Q: What does r²SCAN give for Ti$_2$Zn$_3$Al$_3$ in Pmmm?
A: The unit-cell edge length a is 3.911 angstrom, the unit-cell parameter b is 3.941 angstrom, the cell parameter along the c axis is 7.735 angstrom, the ρ$_{calc}$ is 5.193 g cm⁻³ and the avg. NN distance r$_{NN}$ is 2.743 angstrom.

Q: What does r²SCAN give for Cu$_2$Al$_3$ in P$\bar{3}$m1?
A: The unit-cell edge length a is 4.098 angstrom, the cell parameter along the c axis is 4.990 angstrom, the ρ$_{calc}$ is 4.759 g cm⁻³, the avg. NN distance r$_{NN}$ is 2.456 angstrom, the shortest Al–X distance (X in the first shell) is 2.446 angstrom and the distance from Al to its farthest first-shell neighbor is 2.941 angstrom.
When it is measured, a = 4.106, c = 5.094 Å (powder).

Task: estimate the GGA-PBEsol result for Ba$_3$RuFe$_2$O$_9$ in P$\bar{3}$m1.
Answer: unit-cell edge length a 5.558 angstrom, cell parameter along the c axis 6.819 angstrom, ρ$_{calc}$ 6.997 g cm⁻³ and avg. NN distance r$_{NN}$ 2.121 angstrom

Task: estimate the HSE result for Ga$_4$BPAs$_4$ in Imm2.
Answer: unit-cell edge length a 3.821 angstrom, unit-cell parameter b 3.836 angstrom, cell parameter along the c axis 27.71 angstrom, ρ$_{calc}$ 5.073 g cm⁻³, avg. NN distance r$_{NN}$ 2.342 angstrom and shortest Ga–X distance (X in the first shell) 2.364 angstrom

Q: What does r²SCAN give for FeZnPb2O6 in R3?
A: The unit-cell edge length a is 5.476 angstrom, the cell parameter along the c axis is 14.49 angstrom, the ρ$_{calc}$ is 8.362 g cm⁻³, the avg. NN distance r$_{NN}$ is 2.055 angstrom, the shortest O–X distance (X in the first shell) is 1.997 angstrom and the distance from O to its farthest first-shell neighbor is 2.442 angstrom.

Q: What does r²SCAN give for Sn$_2$Pb$_7$Si in Cm (P = 2 GPa)?
A: The unit-cell edge length a is 24.32 angstrom, the unit-cell parameter b is 4.658 angstrom, the cell parameter along the c axis is 6.609 angstrom, the ρ$_{calc}$ is 7.907 g cm⁻³, the avg. NN distance r$_{NN}$ is 2.804 angstrom and the shortest Pb–X distance (X in the first shell) is 2.646 angstrom.

Task: estimate the r2SCAN+D3(BJ) result for AgF$_2$ in Immm ((010) biaxial strain, ε = +3%).
Answer: unit-cell edge length a 3.515 angstrom, cell parameter along the c axis 5.601 angstrom, ρ$_{calc}$ 5.795 g cm⁻³, avg. NN distance r$_{NN}$ 2.148 angstrom, shortest Ag–X distance (X in the first shell) 2.148 angstrom and distance from Ag to its farthest first-shell neighbor 2.148 angstrom
As measured, unstrained AgF2 (Pbca) has a density of 5.942 g/cm³ (293 K).

Q: What does r²SCAN give for RuPtCuAl$_3$ in Cmmm?
A: The unit-cell edge length a is 4.143 angstrom, the unit-cell parameter b is 12.47 angstrom, the cell parameter along the c axis is 12.57 angstrom, the ρ$_{calc}$ is 9.015 g cm⁻³ and the avg. NN distance r$_{NN}$ is 2.538 angstrom.

Task: estimate the r2SCAN+rVV10 result for MoTe$_2$ in C2/m.
Answer: unit-cell edge length a 14.67 angstrom, unit-cell parameter b 3.480 angstrom, cell parameter along the c axis 6.322 angstrom, ρ$_{calc}$ 7.411 g cm⁻³, avg. NN distance r$_{NN}$ 2.734 angstrom and conventional-cell β 102.8 deg
In experiments on MoTe2 (hexagonal, P63/mmc), the density is 7.7 g/cm³ (298 K).

Task: estimate the r²SCAN result for Pt$_6$Cu$_8$SnPb in P$\bar{1}$ ((001) biaxial strain, ε = -1.5%).
Answer: unit-cell edge length a 4.609 angstrom, unit-cell parameter b 7.082 angstrom, cell parameter along the c axis 7.384 angstrom, ρ$_{calc}$ 14.70 g cm⁻³, avg. NN distance r$_{NN}$ 2.606 angstrom and shortest Pt–X distance (X in the first shell) 2.550 angstrom

Q: What does r²SCAN give for PdAl$_2$ in Fm$\bar{3}$m?
A: The unit-cell edge length a is 5.902 angstrom, the ρ$_{calc}$ is 5.181 g cm⁻³, the avg. NN distance r$_{NN}$ is 2.556 angstrom, the shortest Al–X distance (X in the first shell) is 2.556 angstrom and the distance from Al to its farthest first-shell neighbor is 2.556 angstrom.

Q: What does HSE give for InAl$_3$SbAs$_3$ in P3m1 ((0001) biaxial strain, ε = -1%)?
A: The unit-cell edge length a is 4.123 angstrom, the cell parameter along the c axis is 13.77 angstrom, the ρ$_{calc}$ is 4.441 g cm⁻³, the avg. NN distance r$_{NN}$ is 2.494 angstrom, the shortest In–X distance (X in the first shell) is 2.582 angstrom and the distance from In to its farthest first-shell neighbor is 2.807 angstrom.

Task: estimate the r2SCAN+D3(BJ) result for HfW$_2$S$_8$ in P$\bar{3}$m1.
Answer: unit-cell edge length a 7.179 angstrom, cell parameter along the c axis 6.227 angstrom, ρ$_{calc}$ 4.795 g cm⁻³ and avg. NN distance r$_{NN}$ 2.202 angstrom

Task: estimate the HSE result for CuFeBr2I2 in P1 (-2% biaxial strain in the (010) plane).
Answer: unit-cell edge length a 6.184 angstrom, unit-cell parameter b 6.393 angstrom, cell parameter along the c axis 6.811 angstrom, ρ$_{calc}$ 4.112 g cm⁻³, avg. NN distance r$_{NN}$ 2.446 angstrom and shortest Br–X distance (X in the first shell) 2.357 angstrom

Task: estimate the GGA-PBEsol result for BaSr$_3$La$_2$O$_6$ in C2.
Answer: unit-cell edge length a 6.326 angstrom, unit-cell parameter b 10.97 angstrom, cell parameter along the c axis 6.319 angstrom, ρ$_{calc}$ 6.211 g cm⁻³, avg. NN distance r$_{NN}$ 2.501 angstrom and conventional-cell β 109.4 deg

Q: What does GGA-PBEsol give for CeCoSi in P4/nmm (uniaxially strained by -0.75% along [001])?
A: The unit-cell edge length a is 3.960 angstrom, the cell parameter along the c axis is 6.635 angstrom, the ρ$_{calc}$ is 7.249 g cm⁻³, the avg. NN distance r$_{NN}$ is 2.518 angstrom, the shortest Si–X distance (X in the first shell) is 2.311 angstrom and the distance from Si to its farthest first-shell neighbor is 2.311 angstrom.
In experiments on unstrained CeCoSi (tetragonal CeFeSi-type, P4/nmm), a = 4.057, c = 6.987 Å (300 K, X-ray diffraction).

Q: What does HSE give for Sr2NbN3 in C2/c (+2% biaxial strain in the (001) plane)?
A: The unit-cell edge length a is 6.133 angstrom, the unit-cell parameter b is 11.46 angstrom, the cell parameter along the c axis is 12.40 angstrom, the ρ$_{calc}$ is 4.732 g cm⁻³, the avg. NN distance r$_{NN}$ is 2.148 angstrom and the shortest Sr–X distance (X in the first shell) is 2.589 angstrom.
Experiment gives Sr2NbN3 (C2/c) a = 5.986, b = 11.227, c = 12.546 Å (cell quoted from ICSD 51028, on the paper's own axes).

Task: estimate the r2SCAN+rVV10 result for SnGe3Se3Te in Pm (-1.2% biaxial strain in the (001) plane).
Answer: unit-cell edge length a 4.669 angstrom, unit-cell parameter b 3.902 angstrom, cell parameter along the c axis 11.19 angstrom, ρ$_{calc}$ 5.714 g cm⁻³, avg. NN distance r$_{NN}$ 2.621 angstrom and shortest Sn–X distance (X in the first shell) 2.800 angstrom

Q: What does r2SCAN+D3(BJ) give for Si$_2$C$_3$ in Imma?
A: The unit-cell edge length a is 2.495 angstrom, the unit-cell parameter b is 20.10 angstrom, the cell parameter along the c axis is 4.367 angstrom, the ρ$_{calc}$ is 2.796 g cm⁻³, the avg. NN distance r$_{NN}$ is 1.662 angstrom and the shortest C–X distance (X in the first shell) is 1.447 angstrom.

Task: estimate the GGA-PBEsol result for PtPd$_3$Fe$_4$ in I4/mmm (spins antiparallel between neighbouring (001) planes).
Answer: unit-cell edge length a 3.815 angstrom, cell parameter along the c axis 14.52 angstrom, ρ$_{calc}$ 11.60 g cm⁻³ and avg. NN distance r$_{NN}$ 2.632 angstrom

Task: estimate the r²SCAN result for Cu2HgSiS4 in I-42m.
Answer: unit-cell edge length a 5.469 angstrom, cell parameter along the c axis 10.27 angstrom, ρ$_{calc}$ 5.231 g cm⁻³ and avg. NN distance r$_{NN}$ 2.239 angstrom
In experiments on Cu2HgSiS4 (orthorhombic, Pmn21), the density is 5.2271 g/cm³ (X-ray density).

Q: What does HSE give for Cs$_2$RbAsF$_6$ in Fm$\bar{3}$m?
A: The unit-cell edge length a is 9.500 angstrom, the ρ$_{calc}$ is 4.185 g cm⁻³, the avg. NN distance r$_{NN}$ is 2.382 angstrom, the shortest Rb–X distance (X in the first shell) is 2.696 angstrom and the distance from Rb to its farthest first-shell neighbor is 2.696 angstrom.

Task: estimate the r2SCAN+rVV10 result for Pt3ZrTeSe7 in P3m1 (at 1 GPa).
Answer: unit-cell edge length a 3.777 angstrom, cell parameter along the c axis 21.64 angstrom, ρ$_{calc}$ 8.428 g cm⁻³ and avg. NN distance r$_{NN}$ 2.578 angstrom

Q: What does r²SCAN give for Nb5Te4 in I4/m (+2% uniaxial strain along [001])?
A: The unit-cell edge length a is 10.31 angstrom, the cell parameter along the c axis is 3.780 angstrom, the ρ$_{calc}$ is 8.051 g cm⁻³, the avg. NN distance r$_{NN}$ is 2.820 angstrom, the shortest Nb–X distance (X in the first shell) is 2.806 angstrom and the distance from Nb to its farthest first-shell neighbor is 3.004 angstrom.
Measurements on unstrained Nb5Te4 (I4/m) find a = 10.231, c = 3.719 Å (diffraction).